First-principles data

Crystal; Space group; System; Functional; Volume [Å³/atom]; measured
Ga₅AlN₆; No. 8; ε_biax = +1.6% in the (001) plane; DFT (PBEsol); 11; -
InCl; No. 63; uniaxial strain ∥ [010]: +1.2%; DFT (PBEsol); 28; unstrained InCl (P213): volume = 29.56 Å³/atom (diffraction)
Ge₃SiO₈; No. 71; -; rigid-ion Morse (force field); 9; -
Cs3MnF5; P4/mbm; -; PBE+U; 25; -
Mg₅S₄Te; No. 119; -; DFT (PBE); 25; -
WC-type VN; -; -; SevenNet-0 (machine-learned potential); 9; VN (Fm-3m): volume = 8.77 Å³/atom (diffraction)
TaVO₅; No. 107; pressurized to 20 GPa; PET-OMat-S+D3(BJ) (machine-learned potential); 14; TaVO5 (Pnma) at ambient pressure: volume = 16.19 Å³/atom (diffraction)
BiSbTe3; P3m1; -; MACE-MPA-0+D3(BJ) (machine-learned potential); 33; -
hexagonal BN; -; initial symmetry P63/mmc; DFT-LDA; 9; volume = 9.04 Å³/atom (diffraction)
Sc₃In₂GaN₆; No. 146; -; DFT (PBE); 14; -
Ba₃AlAs₃; No. 64; ε_biax = +1.5% in the (001) plane; PET-OMAD-S+D3(BJ) (machine-learned potential); 31; unstrained Ba3AlAs3 (Cmce): volume = 32.33 Å³/atom (200 K, diffraction)
3C-SiC; F-43m; -; MEAM (force field); 10; volume = 10.35 Å³/atom (diffraction)